formula & symmetry & case & theory & remark & result & observed \\
\hline
cubic CsPbCl3 & Pm-3m & - & GW (G0W0 from PBE) & - & theoretical direct gap Eg,dir 3.195 eV & - \\
In3AlAs4 & Cm & (001) in-plane biaxial strain of -1.5%, no out-of-plane cell relaxation & DFT (PBEsol) & - & theoretical direct gap Eg,dir 0.251 eV & - \\
FePtNi6 & P4/mmm & - & PET-OMat-S (machine-learned potential) & - & second-order elastic constant C44 120.8 GPa; νH 0.300; longitudinal sound velocity vl (polycrystalline) 5.368 km s⁻¹; aggregate shear-wave velocity VS 2.870 km s⁻¹; Debye temperature from elastic constants 422.1 K & - \\
cubic CsPbF3 & - & under biaxial strain of +2% in the (001) plane & DFT-LDA & without LO-TO splitting & ω_max(Γ) 259 1/cm & - \\
CsLaMoO5 & P4/nmm & - & DFT (PBEsol) & - & mh* (harmonic average over directions) 2.829 mₑ & - \\
Ti2Pt2SiGe & P-4m2 & -1.2% [100] uniaxial strain & PET-OMAD-S (machine-learned potential) & - & elastic strain energy 1.332 meV/atom; σ (uniaxial, tension positive) -2.114 GPa & - \\
zinc-blende CdO & - & - & rSCAN & - & volume 16.2 Å^3/atom & CdO (Fm-3m): volume 12.95 Å³/atom (diffraction) \\
wurtzite LaN & P63mc & - & DFT (PBEsol) & - & volume 21.3 Å^3/atom & LaN (Fm-3m): volume 18.62 Å³/atom (diffraction) \\
HfZrS4 & P-3m1 & - & PBE+D3(BJ) & - & length of lattice vector a 3.619 Å; unit-cell edge length c 11.46 Å; ρ 5.084 g/cc; avg. NN distance rNN 2.548 Å; shortest Hf–neighbor distance in the first coordination shell 2.544 Å; distance from Hf to its farthest first-shell neighbor 2.544 Å & - \\
In3NP2 & P3m1 & - & DFT (PBE) & - & E_f 0.02 eV per atom & - \\
TiW3N2 & Imm2 & - & PET-OMat-S (machine-learned potential) & - & K0 288 GPa & - \\
Ti2Sn2S5Se3 & Pm & -1.6% [100] uniaxial strain & r2SCAN+D3(BJ) & - & volume 22.4 Å^3/atom & - \\
Nb2NiCo3 & P63/mmc & - & r2SCAN meta-GGA & - & ρ 9.366 g/cc; avg. NN distance rNN 2.491 Å; length of lattice vector a 4.744 Å; unit-cell edge length c 7.666 Å; average Ni-site bond length (6 nearest neighbors) 2.361 Å & - \\
ZnHgSSe & R3m & - & DFT (PBEsol) & - & length of lattice vector a 4.072 Å; unit-cell edge length c 19.95 Å; ρ 6.556 g/cc; avg. NN distance rNN 2.405 Å; shortest Zn–neighbor distance in the first coordination shell 2.307 Å; distance from Zn to its farthest first-shell neighbor 2.472 Å & - \\
MoS2 & - & sheet, +3% uniaxial strain along a shortest lattice vector & DFT (PBEsol) & - & electron band mass 0.42 mₑ & - \\
Ge7C & P3m1 & (0001) in-plane biaxial strain of +1.6%, no out-of-plane cell relaxation & r2SCAN meta-GGA & - & elastic strain energy 6.092 meV/atom; direction-averaged in-plane stress σip (positive for tension) 3.076 GPa & - \\
FeTaS4 & P-6m2 & under biaxial strain of +3% in the (0001) plane & rev-vdW-DF2 & - & volume 18.5 Å^3/atom & - \\
TiNbNO3 & P21 & on the lattice of ZrNbNO3 & DFT (PBEsol) & - & lowest Γ-point phonon frequency excluding acoustic modes (imaginary reported as negative) 117.1 1/cm; mean electronic dielectric constant ε∞ 8.668; orientationally averaged refractive index in the long-wavelength limit 2.944 & - \\
SnSiO4 & I-4 & keeping the GeSiO4 lattice & DFT (PBEsol) & - & second-order elastic constant C33 30.36 GPa; second-order elastic constant C44 8.73 GPa; νH 0.380; longitudinal sound velocity vl (polycrystalline) 3.099 km s⁻¹; aggregate shear-wave velocity VS 1.364 km s⁻¹; Debye temperature from elastic constants 184.0 K & - \\
AgSn2 & Fm-3m & - & MACE-MPA-0 (machine-learned potential) & - & E_f 0.02 eV per atom & - \\
Ba2PbSnSe6 & P4/mmm & - & DFT (PBEsol) & - & ρ 5.824 g/cc; avg. NN distance rNN 2.851 Å; length of lattice vector a 5.352 Å; unit-cell edge length c 10.69 Å; average Pb-site bond length (6 nearest neighbors) 2.710 Å & - \\
Hf2ZrSSe5 & P3m1 & (0001) in-plane biaxial strain of +1.6%, no out-of-plane cell relaxation & HSE06 hybrid DFT & - & theoretical direct gap Eg,dir 1.656 eV & - \\
Ta2SiGe & Pmmm & - & MACE-MPA-0 (machine-learned potential) & - & K0 205 GPa & - \\
Cu2CoSn & Fm-3m & - & PET-OMat-S (machine-learned potential) & - & volume 13.9 Å^3/atom & - \\